* Al2SiS (110) [I-42d], d_slab = 15.7 Å: r2SCAN+D4 ionization potential 5.27 eV
* In5P2As2Sb (010) [Cm], d_slab = 6.5 Å: GGA-PBEsol ionization potential 4.96 eV
* KRhSe2 [R-3m], (11-20) surface, 9.6 Å film: GGA-PBEsol ionization potential 3.66 eV
* Li2PbGeS3Se [Cm], (010) surface, 9.2 Å film: HSE ionization potential 5.71 eV
* LaYCu2O4 (lanthanum yttrium copper oxide) [P-3m1], (11-20) face, d_slab = 3.7 Å: GGA-PBEsol ionization potential 4.42 eV
* Mg2MnI6 (magnesium manganese iodide), neutral V_{Mn} center in a sheet, 36-atom host supercell: HSE ionization potential 6.81 eV
* Ge3S2I2 [C2/m], 2D sheet, 1-layer slab: rVV10 ionization potential 5.58 eV
* BaAl2S4 (barium aluminum sulfide), slab model of the (100) surface, ≈8-Å-thick layer with the outermost S substituted by Te, indices in the ordered crystal's lattice basis: vdW-DF-cx ionization potential 5.84 eV
* TaTi2O6 (tantalum titanium oxide) [P42/mnm], (001) face, d_slab = 4.5 Å: HSEsol (remark: doubtful: this k-mesh is coarse for a metal) ionization potential 4.91 eV
* WMoS2Se2 [P2/m], 2D sheet, 3L: optB86b-vdW (remark: doubtful) ionization potential 5.55 eV
* Cu2SnS3 (copper tin sulfide) [Cmc21], (110) face, d_slab = 11.4 Å: r2SCAN+D3(BJ) ionization potential 5.18 eV; vs lab value: Cu2SnS3 (Cc): ionisation energy 5.18 eV (powder, photoemission yield spectroscopy)
* CsCaMnCl6 (cesium calcium manganese chloride) [C2], (100) face, d_slab = 3.5 Å: HSE ionization potential 7.79 eV
* GdTaO4 [P2/c], (010) surface, 10.9 Å film: PBEsol+SOC ionization potential 7.36 eV
* In3Al2P3Sb2 [Cm], (010) surface, 6.3 Å film: PBEsol+D3(BJ) ionization potential 5.07 eV
* In4NP3, slab model of the (11-20) surface, thickness: approx. 10 Å: r²SCAN ionization potential 5.38 eV
* CdClI [P21/m], 2D sheet, 1-layer slab: rVV10 ionization potential 6.52 eV
* IrPTe (001) [Pbca], d_slab = 6.1 Å: r2SCAN+SOC ionization potential 5.15 eV
* GaAl2P2Sb (100) [I-4m2], d_slab = 8.0 Å: DFT-LDA ionization potential 5.00 eV
* Pt3NiO8 [R-3m], sheet, 2 layers: GGA-PBEsol ionization potential 7.18 eV
* SnI2O6F2 [P21], 2D sheet, 1-layer slab: rVV10 ionization potential 7.54 eV
* CaSn2S5 (calcium tin sulfide) [P-1], (110) face, d_slab = 7.7 Å: HISS ionization potential 7.31 eV
* Si2CGe [Fmm2], (110) surface, 8.1 Å film: GGA-PBEsol ionization potential 4.63 eV
* Pb4SnS4Se (010) [Imm2], d_slab = 8.9 Å: HSE ionization potential 4.56 eV
* Mg2CdS2Se (010) [Cmc21], d_slab = 10.7 Å: r²SCAN ionization potential 6.41 eV
* MgPb2I6 (magnesium lead iodide) [C2/m], 2D sheet, 3L: HISS+SOC ionization potential 6.67 eV
* Mo2SSe3 [Pmc21], 2D sheet, 2L: optB86b-vdW (remark: doubtful) ionization potential 5.67 eV
* Cu2MoSe4 (copper molybdenum selenide) [I-42m], 2D sheet, 4L: HSE ionization potential 5.86 eV
* Cd2Hg3STe4 (010) [Cm], d_slab = 6.8 Å: r²SCAN ionization potential 5.37 eV
* Ca2SnO4 (calcium tin oxide) [Pbam], (100) face, d_slab = 14.3 Å: HSE12s ionization potential 6.82 eV
* YAgS2 [P-421m], (001) surface, 4.1 Å film: optB86b-vdW ionization potential 6.09 eV
* Cd3Hg2S4Te (010) [Imm2], d_slab = 8.5 Å: HISS ionization potential 5.66 eV
* Pb4GeTe5 (110) [I4], d_slab = 21.3 Å: rev-vdW-DF2 ionization potential 4.58 eV